{"compound": "monoclinic Fr2Ga2Sb2O", "space_group": "C2/m, monoclinic", "method": "r2SCANh", "volume [Å³/atom]": 31.9}
{"compound": "rhombohedral YNaOS", "space_group": "R-3m, rhombohedral", "method": "HSE", "theoretical smallest direct gap [eV]": 4.047, "hole mass (harmonic mean over directions) [m_e]": 1.802}
{"compound": "rhombohedral Ti6CSb", "space_group": "R-3, rhombohedral", "method": "MACE-MPA-0 (machine-learned potential)", "lowest optical phonon at the zone centre (negative if imaginary) [cm⁻¹]": 83.30}
{"compound": "Ba3CoO6", "space_group": "C2/m", "system": "on the lattice of Ba3IrO6", "method": "MACE-MPA-0 (machine-learned potential)", "lowest optical phonon at the zone centre (negative if imaginary) [cm⁻¹]": 72.89}
{"compound": "trigonal In2B4As3Bi3", "space_group": "P3m1, trigonal", "system": "constrained to the In2B4As3Sb3 lattice", "method": "HSE", "density of states within about 0.4 eV of the Fermi level [states/eV per atom]": 0.024}
{"compound": "tetragonal CoNi2", "space_group": "I4/mmm, tetragonal", "method": "EAM (force field)", "remark": "without LO-TO splitting", "highest zone-center phonon [cm-1]": 264}
{"compound": "monoclinic Pb6Se3TeS2", "space_group": "C2/m, monoclinic", "method": "HSE", "formation energy [eV/atom]": -0.55}
{"compound": "CaAg2Ge2", "space_group": "I4/mmm", "method": "HSE", "volume [Å³/atom]": 20.6, "expt.": "volume 20.49 Å³/atom (diffraction)"}
{"compound": "SrCaAg2Ni2Si4", "space_group": "C222", "method": "r²SCAN", "density [g/cm³]": 5.399, "mean distance to the nearest neighbour [Å]": 2.586, "lattice constant a [Å]": 5.943, "lattice constant b [Å]": 9.934, "lattice constant c [Å]": 5.972, "mean distance from the Ni site to its 4 nearest neighbours [Å]": 2.465}
{"compound": "GaAl3N2P2", "space_group": "P3m1", "system": "+3% biaxial strain in the (0001) plane", "method": "r²SCAN", "volume [Å³/atom]": 16.0}
{"compound": "tetragonal OsSi2 (osmium disilicide)", "space_group": "P4/mmm, tetragonal", "method": "r2SCAN+SOC", "density of states within about 0.2 eV of the Fermi level [states/eV per atom]": 0.191}
{"compound": "orthorhombic YPd", "space_group": "Cmcm, orthorhombic", "method": "AM05", "density of states within about 0.2 eV of the Fermi level [states/eV per atom]": 0.681, "mean Fermi velocity [10⁵ m/s]": 4.863}